Ta2WGe6 (space group C222) was studied in DFT-LDA, where its calculated band gap equals 0.00 eV.
Within GLLB-SC, 4H-ZnS (space group P63mc) (+0.5% uniaxial strain along [0001]) (remark: doubtful: the result may owe much to the strain of another method's geometry) is found to have a calculated band gap of 3.52 eV. When unstrained ZnS (4H, P63mc) is measured, the band gap is 3.85 eV.
Si4GeSn3 (space group No. 3) (under uniaxial strain of +2.4% in the [001] direction) was studied in r2SCAN meta-GGA, where its calculated band gap equals 0.00 eV.
Within HSE06 hybrid DFT, CdRbAs (space group No. 129) is found to have a calculated band gap of 0.87 eV.
Within HISS, Al2In2N3Sb (space group No. 6) is found to have a calculated band gap of 0.00 eV.
CsRbH2Cl4 (space group I422) was studied in LAK, where its calculated band gap equals 5.91 eV.
GaMoHf (space group No. 74) was studied in HSE06 hybrid DFT, where its calculated band gap equals 0.00 eV.
GaB3As3Sb (space group No. 156) was studied in HSE06 hybrid DFT, where its calculated band gap equals 0.56 eV.
Within HSEsol, Hf3S5Se (space group Cm) is found to have a calculated band gap of 1.60 eV. Measurements on Hf3S5Se (alloy, P-3m1) find a band gap of 1.73 eV (300 K, optical absorption edge).
Na2NiZnO4 (space group P2/m) (-2.4% uniaxial strain along [100]) was studied in PBEsol+DMFT, where its calculated band gap equals 0.00 eV.
Within r2SCAN meta-GGA, Mn2ZrO6 (space group No. 162) (at 5 GPa) (remark: not the ground state) is found to have a calculated band gap of 2.19 eV.
Within r2SCAN0, Al2Ca2Se5 (space group No. 46) is found to have a calculated band gap of 2.42 eV.
Within HSEsol, LiSeSbS (space group Pm) (+1.5% shear strain between [001] and [010]) (remark: doubtful: the k-points may have missed a band edge, or a crossing of bands) is found to have a calculated band gap of 0.18 eV.
quartz (SiO2) (space group No. 154) (at 8 GPa) was studied in HSE06 hybrid DFT, where its calculated band gap equals 8.35 eV. When SiO2 (α-quartz, P3121) at ambient pressure is measured, the band gap is 8.9 eV.
Within HSEsol, AgZn3Ba4Ge4 (space group No. 121) is found to have a calculated band gap of 0.00 eV.
Within HSE06 hybrid DFT, ScB3N4 (space group No. 6) is found to have a calculated band gap of 2.05 eV.